Calculated properties

## indium aluminum nitride In2AlN3 (No. 36), (100)-plane biaxial strain: -1.6%
revPBE+D3(BJ) results
volume: 13.5 Å³ per atom

## ordered WGe0.5Si1.5 (No. 65), under 7.5 GPa
DFT-LDA results
density of states within about 0.4 eV of the Fermi level: 0.151 states/eV per atom

## Sr2AgO6I (Fm-3m)
MACE-MPA-0 (machine-learned potential) results
longitudinal speed of sound in a polycrystal: 4.821 km/s
transverse speed of sound in a polycrystal: 2.313 km/s
elastic Debye temperature: 315.6 K

## InGa2Bi3 intermetallic (No. 156), under 1.5 GPa
GGA-PBE results
volume: 34.9 Å³ per atom

## Mn2Co4TlGa intermetallic (No. 166)
GGA-PBE results
theoretical band gap: 0.00 eV

## magnesium cobalt oxide MgCo2O4 (No. 59), (100)-plane biaxial strain: -1.2%
r2SCAN+rVV10 results
remark: doubtful
hole mass (harmonic mean over directions): 3.216 m_e

## ZrCl4 (P2/c), -1% uniaxial strain along [100]
PBE+D3(BJ) results
lattice constant a: 6.261 Å
lattice constant b: 7.432 Å
lattice constant c: 6.201 Å
density: 2.821 g/cm³
mean distance to the nearest neighbour: 2.394 Å
shortest distance from Cl to its first shell of neighbours: 2.325 Å
measured: ZrCl4 (P2/c): a = 6.361, b = 7.407, c = 6.256 Å (X-ray diffraction, on the paper's own axes); unstrained ZrCl4 (monoclinic, P2/c): density = 2.803 g/cm³ (288 K)

## Ga7P5As2 (R3m)
GGA-PBE results
elastic constant C13: 31.42 GPa
elastic constant C33: 153.5 GPa
elastic constant C44: 42.70 GPa
Poisson's ratio (Hill average): 0.227
Vickers hardness (empirical estimate): 7.251 GPa
longitudinal speed of sound in a polycrystal: 5.592 km/s

## rock-salt ZrC
MACE-MPA-0 (machine-learned potential) results
bulk modulus: 277 GPa
measured: bulk modulus = 206 GPa (298 K)

## ordered Rb3Ga0.5Al0.5O3 (No. 8)
SevenNet-l3i5 (machine-learned potential) results
volume: 20.8 Å³ per atom

## In4NPAs2 (No. 111)
GFN1-xTB (tight binding) results
remark: without LO-TO splitting
top optical phonon: 376 cm⁻¹

## GeSb2Te4, 2D sheet, both in-plane lattice constants changed by +1.5%
MS2 results
theoretical band gap: 0.33 eV

## TaNbV intermetallic (No. 74), (001)-plane biaxial strain: -1.5%
PET-OMat-S (machine-learned potential) results
energy relative to the unstrained cell: 4.695 meV/atom
mean in-plane stress, positive in tension: -2.979 GPa

## GeSi2N4 (No. 9)
GGA-PBE results
lattice constant a: 6.600 Å
lattice constant b: 9.424 Å
lattice constant c: 5.741 Å
density: 4.196 g/cm³
mean distance to the nearest neighbour: 1.768 Å
β of the conventional cell: 125.0 °

## Pb2Ge2Se3Te3 (Cm), +1.5% biaxial strain in the (001) plane
rVV10 results
longest distance from Te to its first shell of neighbours: 3.714 Å
strain normal to the (001) plane: -2.250 %

## TiO2 (anatase)
revTPSS results
remark: doubtful: it includes the strain energy of another functional's geometry
energy of formation: -3.00 eV per atom
measured: formation enthalpy = -3.246 eV/atom (anatase, 298 K)

## In2AlP2As (P3m1), on the lattice of In2GaP2As
HSE06 hybrid DFT results
theoretical band gap: 1.41 eV

## AgPb3 intermetallic (No. 139), (100)-plane biaxial strain: -1.5%
GGA-PBEsol results
volume: 26.5 Å³ per atom

## NiBe intermetallic (No. 221)
revTPSS results
theoretical band gap: 0.00 eV

## ordered ZnS0.75Se0.25 (No. 156)
GW (G₀W₀@PBE) results
theoretical band gap: 2.75 eV

## Sb2SiO5 (No. 36)
GGA-PBE results
energy of formation: -1.83 eV per atom

## 4H-SiC (P63mc), started as P63mc (form 2)
r2SCAN+D4 results
remark: doubtful: it includes the strain energy of another functional's geometry
energy relative to the P3m1 structure: 0.21 meV/atom

## A-type Lu2O3 (No. 164)
GGA-PBE results
elastic constant C33: 183.6 GPa
elastic constant C44: 79.98 GPa

## Ag2PbGeSe4 (I-4)
PET-OMat-S (machine-learned potential) results
volume: 29.7 Å³ per atom